Calculated properties

crystal; symmetry; case; theory; mean atomic volume [Å³ per atom]; observed
Cl₈TaY; No. 3; -; PBE+D3(BJ); 27.9; -
Co₂Cu₂Ni; No. 44; +1% (010) biaxial strain; EAM (force field); 11.4; -
L12-ordered Fe₃Pt; -; P = 12 GPa; DFT (PBE); 12.3; Fe3Pt (Pm-3m) at ambient pressure: volume 12.97 Å³/atom (diffraction)
CaO₄Sn₂Zn; No. 99; -; PBE+D3(BJ); 15.1; -